{"formula": "ScAl3C3", "sg": "P63/mmc", "case": "Sn substituting for Al (4-fold site), 1 in 24", "xc": "DFT (PBE)", "remark": "doubtful", "substitutional energy [eV]": 2.42}
{"formula": "rhombohedral WSSe", "sg": "R3m, #160", "case": "ultrathin sheet, N = 2 layers", "xc": "DFT-LDA", "calculated minimum direct band gap [eV]": 1.282, "lab value": "WSSe (alloy, P63/mmc): optical gap = 1.77 eV (1 layer, micro-photoluminescence peak)"}
{"formula": "GeSSe", "sg": "P21/m", "case": "sheet, 2 layers", "xc": "PBE+D3(BJ)", "calculated electronic band gap [eV]": 0.00}
{"formula": "orthorhombic ThFe2CSi", "sg": "Cmcm, #63", "xc": "DFT (PBEsol)", "near-Fermi-level density of states (DOS, window half-width ≈ 0.4 eV) [states/eV per atom]": 0.716}
{"formula": "Sc5InN6", "sg": "Cmmm", "case": "Mn substituting for Sc (site 1 of 3), 1 in 10", "xc": "DFT (r2SCAN)", "remark": "doubtful: the moment doesn't fit the electron count, so bands are partly filled on this k-mesh", "M_tot per cell [μ_B]": 3.853, "largest local magnetic moment (spin contribution) [μ_B]": 3.687}
{"formula": "hexagonal Cu3Sn", "sg": "P63/mmc, #194", "case": "neutral Sn-site vacancy (V_Sn), 24-atom cell, Cu-rich growth conditions", "xc": "PET-MAD-S 1.6 (machine-learned potential)", "defect formation enthalpy ΔH_f [eV]": 1.60}
{"formula": "monoclinic Li2Na5AgO4", "sg": "C2/m, #12", "xc": "DFT (PBEsol)", "remark": "doubtful: it includes the strain energy of another functional's geometry", "enthalpy of mixing ΔH_mix from the Ibam end members LiAg3O2 and LiNa3O2 [meV per atom]": -53.78}
{"formula": "L12 AgAu3", "xc": "DFT (PBEsol)", "ρ_calc [g/cm³]": 17.19, "mean nearest-neighbour distance [Å]": 2.879, "lattice parameter a [Å]": 4.072, "Ag–neighbour distance averaged over the 12 closest atoms [Å]": 2.879, "Au–neighbour distance averaged over the 12 closest atoms [Å]": 2.879}